DFT results

We ran GGA-PBEsol on VCo6Ge in P4/mmm, #123 (-1.5% biaxial strain in the (001) plane) and found that its volume is 10.6 Å³ per atom.
We ran GGA-PBEsol on MnNi5 in Cmmm and found that its formation energy is -0.05 eV per atom.
We ran r²SCAN on chalcopyrite CuGaSe2 in I-42d, #122 (+0.8% biaxial strain in the (110) plane) and found that its volume is 22.1 Å³ per atom. Experiment gives unstrained CuGaSe2 (I-42d) a volume of 21.76 Å³/atom (293 K, diffraction).
When C6H10Cl4N4Pt in P-1, #2 is calculated with rVV10 (remark: doubtful), the hole mass (harmonic mean over directions) is 4.788 m_e.
We ran r²SCAN on NbCo2Pt in P4/mmm (on the lattice of VCo2Pt) and found that its calculated band gap is 0.00 eV.
We ran BEEF-vdW on La2NiCuGe2 in P-6m2, #187 and found that its density of states within about 0.2 eV of the Fermi level is 0.627 states/eV per atom.
When Pt2Pd8MgInGe2 in I4/mmm, #139 (+3.6% biaxial strain in the (001) plane) is calculated with MS-B86bl, the density of states within about 0.4 eV of the Fermi level is 0.625 states/eV per atom.
We ran HSE on HfSn2S5Se in Cm, #8 (at 1 GPa) and found that its calculated smallest direct gap is 1.870 eV.
When FeTaNbO6 in Cm (spins 120° spiral) is calculated with DFT-LDA, the largest spin moment on one atom is 3.482 μB and the energy relative to the parallel start is 32.99 meV per Fe atom.
When a two-dimensional crystal of WS2 (+0.5% biaxial strain in its plane) is calculated with HSE, the calculated band gap is 2.15 eV.
When FeCoPdNi in P2/m, #10 is calculated with DFT-LDA, the magnetic moment is 1.34 μB per atom. As measured, FeCoPdNi (alloy, Fm-3m) has a saturation moment per atom of 1.453 μB (50 K, isothermal magnetization).
We ran GGA-PBEsol on LiAg2BiCl6 in R3, #146 and found that its electron effective mass is 0.81 electron masses.
We ran GGA-PBEsol on LiHfIrSn in F-43m, #216 and found that its formation energy is -0.78 eV per atom.
When ZrTi4Se10 in P-3m1, #164 (at 1 GPa) is calculated with OFR2, the density of states within about 0.4 eV of the Fermi level is 0.331 states/eV per atom.
We ran GLLB-SC on Ge6SSe3Te2 in P3m1, #156 and found that its hole mass (harmonic mean over directions) is 0.430 m_e.
When SnCd5SeTe5 in Pm, #6 is calculated with PET-OMat-S (machine-learned potential) (remark: without LO-TO splitting), the highest zone-center phonon is 164 cm⁻¹.